DFT results

formula, symmetry, expt., method, Debye temperature (elastic) [K]
CMo2N3Ta2, #6, -, GGA-PBEsol, 674.0
HfIn2Sn, #119, -, GGA-PBEsol, 221.8
AgAuSn, #166, -, PET-MAD-S 1.6 (machine-learned potential), 122.8
D022 Al3Ti, -, "Debye temperature = 681 K (single crystal, 295 K, from elastic constants, ultrasonic velocities)", GGA-PBEsol, 680.0
AlMo5, #65, -, HSE06 hybrid DFT, 461.1
CaO6SeSn, #149, -, GGA-PBEsol, 471.7
CaB2GeO6, R-3, -, DFT-LDA, 683.0
La2MgNZn, #123, -, HSE06 hybrid DFT, 330.9
CuMoNi, #107, -, HSE06 hybrid DFT, 439.8
Na2CdS2, P3m1, -, GGA-PBEsol, 259.3
ordered CdS0.6Te0.4, #5, -, Stillinger-Weber (force field), 254.0
As2BaHgSr, #36, -, GGA-PBEsol, 208.2